Computed values

Task: estimate the PBEsol result for Al3PAs2 (P3m1).
Answer: volume 22.1 Å³/atom

Q: What does SevenNet-l3i5 (machine-learned potential) give for Ba2Sr2MoRuO8 (Amm2) (-1% biaxial strain in the (001) plane)?
A: The volume is 15.2 Å³/atom.

Q: What does rigid-ion Morse (force field) give for cuprite Cu2O (uniaxial [111] strain of +3%)?
A: The volume is 13.0 Å³/atom.
Measurements on unstrained Cu2O (Pn-3m) find a volume of 12.96 Å³/atom (diffraction).

Task: estimate the PBE result for B2 TaW.
Answer: volume 17.1 Å³/atom

Task: estimate the r²SCAN result for NiAg11Sn3Sb (Pm) (-3% biaxial strain parallel to (100)).
Answer: volume 18.3 Å³/atom

Task: estimate the PET-MAD-S 1.6 (machine-learned potential) result for Hf3Pd (P63/mmc) (under 5 GPa pressure).
Answer: volume 18.9 Å³/atom

Task: estimate the SevenNet-0 (machine-learned potential) result for CdZnSeTe (P3m1) (-0.8% uniaxial strain along [11-20]).
Answer: volume 29.7 Å³/atom

Q: What does MACE-MPA-0 (machine-learned potential) give for tetragonal SrWO4 (under 10 GPa pressure)?
A: The volume is 13.7 Å³/atom.